Computed values

DFT (PBEsol) predicts that cubic Mg₄TeSe₃ [Pm3̄m, No. 221] (-2% biaxial strain in the (111) plane) has a calculated band gap of 1.11 eV.
hybrid DFT (HSE06) predicts that rhombohedral ScSbFe₂O₆ [R3, No. 146] (remark: not the ground state) has a calculated band gap of 0.00 eV.
PBEsol+D3(BJ) gives Sr2PbO4 [I4/mmm] (on the lattice of Sr2GeO4) a calculated band gap of 1.74 eV. Measurements on Sr2PbO4 (Pbam) find an optical gap of 1.75 eV (roughly, at room temperature, by diffuse reflectance, on a powder).
HISS predicts that orthorhombic Pb₃SnSTeSe₂ [Pmm2, No. 25] has a calculated band gap of 0.44 eV.